When ZnHgTe2 in P-4m2 (+0.5% biaxial strain in the (001) plane) is calculated with DFT-LDA, the average volume per atom is 30.8 Å³ per atom.

When AlBNAs in Pmm2 is calculated with DFT-LDA, the average volume per atom is 12.0 Å³ per atom.

We ran GFN1-xTB (tight binding) on SnSiGe2 in I-42d (-3% biaxial strain in the (001) plane) and found that its average volume per atom is 24.5 Å³ per atom.

When Sn₃GeO₈ in Immm, No. 71 (under biaxial strain of +1.5% in the (100) plane) is calculated with r2SCAN meta-GGA, the average volume per atom is 11.7 Å³ per atom.

When Ru₅Rh in P-3m1, No. 164 (under biaxial strain of -2.4% in the (0001) plane) is calculated with r2SCAN+rVV10, the average volume per atom is 13.0 Å³ per atom.

We ran PET-MAD-S 1.6 (machine-learned potential) on ZrTi₂PdSi₄ in Pm, No. 6 (ε_[010] = +3%, uniaxial) and found that its average volume per atom is 16.0 Å³ per atom.

We ran MACE-MPA-0 (machine-learned potential) on Li4Mg2PbSn in R-3m (-3% uniaxial strain along [0001]) and found that its average volume per atom is 18.6 Å³ per atom.

We ran DFT (PBE) on SrCaO2 in R-3m and found that its average volume per atom is 15.8 Å³ per atom.

When CdCuZnTe₃ in Imm2, No. 44 (ε_[010] = +1%, uniaxial) is calculated with DFT (PBE), the average volume per atom is 30.7 Å³ per atom.

When TiTaO₄ in Cmmm, No. 65 is calculated with CHGNet 0.3.0 (machine-learned potential), the average volume per atom is 11.5 Å³ per atom.

When fcc Ir in Fm-3m is calculated with DFT (PBE), the average volume per atom is 14.5 Å³ per atom. Experimentally, it has a volume of 14.15 Å³/atom (diffraction).

When Ga2BAs3 in P3m1 (+2% biaxial strain in the (0001) plane) is calculated with DFT (PBE), the average volume per atom is 21.3 Å³ per atom.

When RhCo₄Ni in P3m1, No. 156 (at 4 GPa) is calculated with PET-OMat-S (machine-learned potential), the average volume per atom is 11.3 Å³ per atom.

We ran revPBE on TiCoIrAl in Pmmm and found that its average volume per atom is 13.8 Å³ per atom.

When clausthalite (lead monoselenide) (under biaxial strain of -1.6% in the (001) plane) is calculated with PET-OMat-S (machine-learned potential), the average volume per atom is 29.2 Å³ per atom. As measured, unstrained PbSe (Fm-3m) has a volume of 28.45 Å³/atom (120 K, diffraction).

We ran PBE+D3(BJ) on ScTaSe₂Te₂ in P3m1, No. 156 (ε_[11-20] = -2%, uniaxial) and found that its average volume per atom is 24.5 Å³ per atom.